Calculated properties

When Au3Tm (Pmmn) is measured, the volume is 18.83 Å³/atom (diffraction). With RPBE, we obtain for orthorhombic Au₃Tm [Pmmn] a volume of 20.3 Å³/atom. In the lab, CoCr2O4 (Fd-3m) shows a saturation moment per atom of 0.01143 μB (normal cubic spinel, single crystal, magnetometry). Calculations on spinel CoCr2O4 [Fd-3m] with GGA-PBE yield a net magnetic moment of 0.00 μB/atom. Measurements on Mg (P63/mmc) find a volume of 23.79 Å³/atom (diffraction). With MS2, we obtain for hexagonal close-packed magnesium metal a volume of 22.5 Å³/atom. Measurements on V4AlS8 (F-43m) find a = 9.656 Å (X-ray powder diffraction). With BEEF-vdW, we obtain for cubic V₄AlS₈ [F4̄3m] a lattice constant a of 9.755 Å. Measurements on CrSi2 (P6222) find a smallest direct gap of 0.67 eV (optical absorption). With AM05, we obtain for C40 chromium disilicide [P6₂22] a computed least direct gap of 0.53 eV. Calculations on hexagonal Co₃YB₂ [P6/mmm] with rVV10 yield a net magnetic moment of 0.00 μB/atom. Calculations on orthorhombic InGdBa₂Se₅ [Cmc2₁] with rev-vdW-DF2 yield a spin moment of Gd of 6.88 μB. In experiments on TiF3 (R-3c), the volume is 14.53 Å³/atom (diffraction). With HSEsol, we obtain for rhombohedral TiF3 [R-3c] a volume of 14.9 Å³/atom. With BEEF-vdW, we obtain for Ru2TiSi [Fm-3m] a formation energy of -0.88 eV/atom. Calculations on ThMn12-type titanium beryllide with MS2 yield an elastic constant C33 of 311 GPa, an elastic constant C44 of 133 GPa and an elastic constant C66 of 119 GPa. Measurements on YCl3 (C2/m) find a = 6.92, b = 11.94, c = 6.44 Å (diffraction, on the paper's own axes). With r²SCAN, we obtain for monoclinic yttrium(III) chloride [C2/m] a lattice constant c of 6.554 Å. When Ru4LaP12 (Im-3) is measured, the bulk modulus is 170 GPa (synchrotron powder XRD in diamond anvil cell to 10 GPa). With LAK, we obtain for filled skutterudite Ru₄LaP₁₂ a bulk modulus of 156 GPa. Measurements on AgI (P63mc) find a = 4.594, c = 7.51 Å (wurtzite). With RPBE, we obtain for β-silver(I) iodide [P6₃mc] a lattice constant a of 4.800 Å and a lattice constant c of 7.858 Å. Calculations on cubic VRu₂Si [Fm3̄m] with r²SCANh yield a volume of 12.8 Å³/atom. In the lab, KMnF3 (Pm-3m) shows a shear modulus of 30.96 GPa (cubic perovskite, 298 K, Hill average of single-crystal elastic constants, ultrasonic pulse), a Poisson's ratio of 0.294 (cubic perovskite, 298 K, Hill average of single-crystal elastic constants, ultrasonic pulse), a C11 of 115.3 GPa (perovskite, 293 K, sound velocity) and a C12 of 40.5 GPa (cubic, single crystal, Brillouin scattering). Calculations on cubic perovskite potassium manganese trifluoride with rVV10 yield an isotropic shear modulus of 28.1 GPa, an isotropic Young's modulus of 74.3 GPa, an isotropic Poisson's ratio of 0.321, an elastic constant C11 of 120 GPa, an elastic constant C12 of 43.7 GPa and an elastic constant C13 of 43.7 GPa. When CoBr2 (P-3m1) is measured, the bulk modulus is 24.9 GPa. Calculations on CdI2-type cobalt dibromide with r²SCAN+U+rVV10, Reuss's bound, as under hydrostatic pressure yield a bulk modulus of 22 GPa. Calculations on Sc3CrO6 [R-3] with vdW-DF3-opt2 (remark: without LO-TO splitting) yield a highest zone-center phonon frequency of 677 cm-1. With BLYP, we obtain for fayalite (ferrous orthosilicate) a net magnetic moment of 0.56 μB/atom. Measurements on RbI (Fm-3m) find a = 7.326 Å (fcc). With r²SCAN, we obtain for rock-salt rubidium iodide a lattice constant a of 7.404 Å. Calculations on cubic titanium tetrabromide with B3LYP (remark: it relaxed far from the starting structure) yield a computed least direct gap of 4.54 eV. As measured, MnB4 (P21/c) has a bulk modulus of 254 GPa (monoclinic, Peierls-distorted, synchrotron powder X-ray diffraction in diamond anvil cell). With BLYP, we obtain for monoclinic manganese tetraboride [P2₁/c] a bulk modulus of 242 GPa. In the lab, Tl2Hg3S4 (C2/c) shows an optical gap of 2.05 eV (at an unstated temperature). With r²SCAN, we obtain for Tl2Hg3S4 [C2/c] a computed band gap of 1.84 eV. Calculations on monoclinic CuCaP₂O₇ [P2₁/c] with r²SCAN+D3 yield a formation energy of -2.44 eV/atom. In experiments on Cu12Sb4S13 (I-43m), the volume is 19.00 Å³/atom (295 K, diffraction). With vdW-DF3-opt2, we obtain for Cu12Sb4S13 [I-43m] a volume of 18.8 Å³/atom. Experimentally, Na2SrGeS4 (R3c) has a band gap of 3.8 eV (powder, optical absorption edge). With HSEsol, we obtain for Na2SrGeS4 [R3c] a computed band gap of 3.82 eV. Experimentally, Fe4Bi2O9 (Pbam) has a = 7.94, b = 8.44, c = 6.01 Å (diffraction, on the paper's own axes). With GGA-PBE, we obtain for mullite-type Fe₄Bi₂O₉ a lattice constant a of 8.041 Å, a lattice constant b of 8.597 Å and a lattice constant c of 6.062 Å. Calculations on zinc-blende beryllium sulphide [F4̄3m] (at the r2SCAN geometry) with DD-RSH-CAM yield a computed least direct gap of 7.47 eV. When CuSCN (phase not stated) is measured, the band gap is 3.4 eV. With r²SCAN0, we obtain for orthorhombic copper thiocyanate [Pbca] (at the r2SCAN geometry) a computed band gap of 4.56 eV. Experimentally, CaIrO3 (Cmcm) has a volume of 11.34 Å³/atom (298 K, diffraction). Calculations on orthorhombic calcium iridate [Cmcm] with PBE0 yield a volume of 11.3 Å³/atom. Experimentally, Os (P63/mmc) has a longitudinal speed of sound of 5750 m/s (polycrystal, 293 K), a transverse speed of sound of 3340 m/s (hcp) and a Debye temperature of 500 K (hexagonal). With LAK, we obtain for hexagonal osmium [P6₃/mmc] a longitudinal speed of sound of 5.87 km/s, a transverse speed of sound of 3.49 km/s and a Debye temperature of 474 K. Measurements on NiSO4·H2O (C2/c) find a bulk modulus of 63.4 GPa (single crystal, single-crystal XRD in a diamond-anvil cell to 2.3 GPa). Calculations on NiSO4·H2O [C2/c] with rVV10, Reuss's bound, as under hydrostatic pressure yield a bulk modulus of 64 GPa. Measurements on CsTa3O6(SeO3)2 (P-3m1) find a volume of 15.47 Å³/atom (293 K, diffraction). With HSE06, we obtain for CsTa3O6(SeO3)2 [P-3m1] a volume of 16.1 Å³/atom.